Simulation summary

According to r2SCAN, BaMgGe [P4/nmm] has a density ρ of 4.51 g/cm³, an E_compound − E_competing phases of -117 meV/atom, a cohesive energy of the solid of 3.19 eV atom⁻¹ and a DOS(EF) of 0.08 per eV per atom. Experimentally, BaMgGe (P4/nmm) has a density of 4.56 g/cm³ (anti-PbFCl type, from cell volume, X-ray).
According to r2SCAN, L12 Pt3Ga has a density ρ of 18.23 g/cm³, an E_compound − E_competing phases of 21 meV/atom, a cohesive energy of the solid of 5.43 eV atom⁻¹ and a DOS(EF) of 0.68 per eV per atom.
At the r2SCAN level, CuMgMn4Ge2O12 [P1] shows a formation energy of -1.94 eV atom⁻¹.
At the r²SCAN+U level, LiV2F6 [P-31c] shows a density ρ of 3.75 g/cm³ and an E_compound − E_competing phases of 10 meV/atom.
According to r²SCAN+rVV10, TlTbTe2 [R-3m] has a density ρ of 7.48 g/cm³ and an E_compound − E_competing phases of -54 meV/atom. In experiments on it, the density is 7.31 g/cm³ (α-NaFeO2 type, X-ray density).
At the r2SCAN level, CrSi2-type tantalum digermanide shows a volume of 16.0 A^3/atom. Experiment gives TaGe2 (P6222) a volume of 15.79 Å³/atom (diffraction).
At the PBE level, Cu2CrCl5 [Cm] shows a calculated electronic band gap of 0.12 eV.
At the HSE06 level, Zn2PdO4 [Imma] shows a calculated Eg (direct) of 1.97 eV.
According to r2SCAN, palladium tetrafluoride [Fdd2] has a total magnetic moment per atom of 0.00 μB/atom.
According to PBE0, Rb2NaTlF6 [Fm-3m] has a total magnetic moment per atom of 0.00 μB/atom.
At the r2SCAN level, MnBi [P4/nmm] shows a formation energy of 0.20 eV atom⁻¹. Experiment gives MnBi (P63/mmc) a formation enthalpy of -4.7 kcal/mol (298 K).
At the r²SCAN+U level, K2UCmO6 [I4/mmm] shows a formation energy of -2.87 eV atom⁻¹.